PdRu₂Fe (P6̄m2) by r²SCAN => cell volume per atom 13.5 Å³ per atom
IrScSbTe₅ (C2/m) by r²SCAN+rVV10 => cell volume per atom 28.2 Å³ per atom
Ga₂Sr₂Te₅ (Pna2₁) by r²SCAN => cell volume per atom 35.1 Å³ per atom
VOF (P2/m) by r²SCAN+U => cell volume per atom 10.8 Å³ per atom
CaIn2TiO6 (P21) by r²SCAN => cell volume per atom 11.8 Å³ per atom
Au₅AgSe₃ (C2/m) by r²SCAN+rVV10 => cell volume per atom 22.0 Å³ per atom
MgSc2S4 (C2/m), no spin by r²SCAN+rVV10 => cell volume per atom 20.3 Å³ per atom [expt.: MgSc2S4 (Fd-3m): volume = 21.43 Å³/atom (diffraction)]
CdSeO₄ (Cmcm) by r²SCAN+rVV10 => cell volume per atom 13.9 Å³ per atom